revTPSS predicts that ClCuLaO7Sb2 (space group #123) (at 12 GPa) has a magnetic moment per atom of 0.09 Bohr magnetons per atom.
DFT-r2SCAN gives manganese cobalt germanide (MnCoGe) (space group #194) (-2.25% uniaxial strain along [11-20]) a density of states within about 0.2 eV of the Fermi energy of 0.396 states/eV per atom, a DOS spin polarization near EF of -3.44 % and a largest on-site spin moment of 3.646 Bohr magnetons. As measured, MnCoGe (hexagonal Ni2In-type, P63/mmc) has an ordered moment of 2.4 μB (for Mn, NMR).
SevenNet-l3i5 (machine-learned potential) predicts that FePd2Rh intermetallic (space group #119) (remark: without LO-TO splitting) has an ω_max(Γ) of 204 1/cm.
GAM gives potassium iridium oxide (KIrO2) (space group #164) a calculated Eg (direct) of 1.804 eV.
rVV10 gives C4H9N (space group P21/c) (+2.25% shear strain between [100] and [010]) a strain energy of 0.106 meV atom⁻¹ and a shearing stress of 0.154 GPa.
DFT-r2SCAN predicts that BaCaO6ScTi (space group #216) has a heat of formation of -3.19 eV/atom.
MACE-MPA-0 (machine-learned potential) gives hafnium titanium nickel germanide (Hf2TiNi4Ge4) (space group #71) (remark: without LO-TO splitting) an ω_max(Γ) of 282 1/cm.
DFT-HSE06 gives ordered LaP0.25Sb0.25As0.5 (space group #65) a density of states within about 0.2 eV of the Fermi energy of 0.041 states/eV per atom.